First-principles data

HSE06+D3(BJ) gives C$_7$H$_6$N$_4$Se (No. 2) (remark: doubtful) a hole mass (harmonic mean over directions) of 2.091 m_e. evGW0@PBEsol gives SrCaS$_4$ (strontium calcium sulfide) (No. 125) a calculated smallest direct gap of 2.925 eV and a median energy of the optical transitions of 7.708 eV. hybrid DFT (HSE06) gives Mg$_2$SbAs$_3$ (No. 36) (at 2 GPa) a volume of 26.5 Å³ per atom. r2SCAN-L predicts that Ti$_6$Fe$_7$ intermetallic (No. 166) (remark: doubtful) has a density of states within about 0.4 eV of the Fermi level of 0.943 states/eV per atom, a spin polarisation near the Fermi level of -1.50 % and a largest spin moment on one atom of 1.596 μB. DFT (r2SCAN) gives InGa$_3$Al$_4$P$_8$ (indium gallium aluminum phosphide) (No. 160) a formation energy of -0.60 eV per atom. mBEEF gives CrCoGe (chromium cobalt germanide) (No. 194) a density of states within about 0.2 eV of the Fermi level of 0.512 states/eV per atom, a spin polarisation near the Fermi level of 35.17 % and a largest spin moment on one atom of 2.915 μB. MS-B86bl gives W$_3$Pt$_2$Ni intermetallic (No. 123) a formation energy of -0.14 eV per atom. DFT (PBEsol) gives La$_2$NiAlO$_6$ (lanthanum nickel aluminum oxide) (No. 148) (spins ferromagnetic) a density of states within about 0.4 eV of the Fermi level of 0.230 states/eV per atom, a spin polarisation near the Fermi level of 85.58 % and a largest spin moment on one atom of 0.775 μB. DFT (r2SCAN) gives K$_2$InH$_5$ (potassium indium hydride) (No. 123) a hole mass (harmonic mean over directions) of 0.755 m_e, a shear modulus (Hill average) of 10.82 GPa, a Young's modulus (Hill average) of 26.99 GPa, an elastic constant C11 of 34.93 GPa and an elastic constant C12 of 1.14 GPa. DFT (r2SCAN) gives SnGeSi8 (Imm2) an electron effective mass of 0.27 electron masses. DFT (r2SCAN) gives SnPb2STe2 (C2/m) (C2/m order) an energy relative to the Imm2 order of 0.676 meV/atom. DFT (PBEsol) predicts that Mn2Al3Ga3 (C222) (+2.4% biaxial strain in the (001) plane) has a lattice constant a of 5.400 Å, a lattice constant b of 8.102 Å, a lattice constant c of 5.202 Å, a density of 5.837 g/cm³, a mean distance to the nearest neighbour of 2.594 Å and a shortest distance from Mn to its first shell of neighbours of 2.586 Å. DFT-LDA predicts that SrCuSb$_2$ (strontium copper antimonide) (No. 129) (remark: doubtful: it includes the strain energy of another functional's geometry) has a formation energy of -0.51 eV per atom. WC gives Pb$_2$Cd$_2$S$_3$Se (No. 25) a volume of 30.2 Å³ per atom. LDA+U predicts that LaRu$_2$Si$_2$ (lanthanum ruthenium silicide) (No. 139) has a volume of 17.0 Å³ per atom. PET-OMAD-S (machine-learned potential) predicts that MoCu intermetallic (No. 166) has a volume of 13.6 Å³ per atom. DFT (r2SCAN) predicts that ZrCd$_2$Sb (zirconium cadmium antimonide) (No. 119) has a formation energy of -0.21 eV per atom. DFT (r2SCAN) predicts that Ag4Sn3Se8 (R-3m) (-2.4% biaxial strain in the (11-20) plane) has a density of states within about 0.4 eV of the Fermi level of 0.260 states/eV per atom, an energy relative to the unstrained cell of 8.485 meV/atom and a mean in-plane stress, positive in tension of -2.252 GPa. MACE-MPA-0 (machine-learned potential) gives MnCdAl$_2$ intermetallic (No. 139) (remark: not the ground state) a bulk modulus of 80 GPa. TM predicts that Hg$_2$Zn$_3$Se$_3$Te$_2$ (No. 160) (remark: doubtful: it includes the strain energy of another functional's geometry) has a formation energy of -0.29 eV per atom. DFT (r2SCAN) predicts that Zr$_2$TiNi$_2$Si$_3$ (zirconium titanium nickel silicide) (No. 36) has a density of 6.019 g/cm³, a mean distance to the nearest neighbour of 2.429 Å, a lattice constant a of 3.770 Å, a lattice constant b of 9.896 Å, a lattice constant c of 12.78 Å and a mean distance from the Ni site to its 4 nearest neighbours of 2.318 Å. hybrid DFT (HSE06) predicts that HfZrCN (No. 99) has a density of states within about 0.2 eV of the Fermi level of 0.149 states/eV per atom. SevenNet-l3i5 (machine-learned potential) gives Rh$_5$Cu intermetallic (No. 164) a volume of 13.9 Å³ per atom. rev-vdW-DF2 gives NbPtS$_2$Se$_2$ (No. 8) a density of states within about 0.2 eV of the Fermi level of 0.581 states/eV per atom. hybrid DFT (HSE06) predicts that MgHg2Pb2Te5 (Imm2) has a calculated band gap of 1.12 eV. hybrid DFT (HSE06) gives RbMoBr$_6$ (rubidium molybdenum bromide) (No. 166) a formation energy of -0.94 eV per atom. PET-OMat-S (machine-learned potential) predicts that RhNi$_5$Cu$_4$ intermetallic (No. 123) has a shear modulus (Hill average) of 75.13 GPa, a Young's modulus (Hill average) of 198.2 GPa, an elastic constant C11 of 297.1 GPa, an elastic constant C12 of 97.80 GPa, an elastic constant C13 of 158.9 GPa and an elastic constant C33 of 217.1 GPa. PBEsol+D3(BJ) gives BaBi$_2$Al$_2$O$_7$ (barium bismuth aluminum oxide) (No. 155) a calculated smallest direct gap of 3.422 eV. hybrid DFT (HSE06) predicts that Ga2Al6N6AsP (Cm) (+3% uniaxial strain along [100]) has a calculated band gap of 0.24 eV. SevenNet-l3i5 (machine-learned potential) gives Ti2FePt (P4/mmm) (remark: doubtful: it relaxed to a cell whose proportions differ from the given one's by over 8%) an elastic constant C44 of 55.92 GPa, a Poisson's ratio (Hill average) of 0.378, a longitudinal speed of sound in a polycrystal of 4.672 km/s, a transverse speed of sound in a polycrystal of 2.068 km/s and an elastic Debye temperature of 285.8 K. rev-vdW-DF2 gives MgSe (P63/mmc) a bulk modulus of 50 GPa. In experiments on MgSe (Fm-3m), the bulk modulus is 62.8 GPa (powder, energy-dispersive X-ray diffraction under pressure). hybrid DFT (HSE06) gives Nb$_3$Pd$_4$Si$_4$ (niobium palladium silicide) (No. 71) a density of states within about 0.4 eV of the Fermi level of 0.386 states/eV per atom.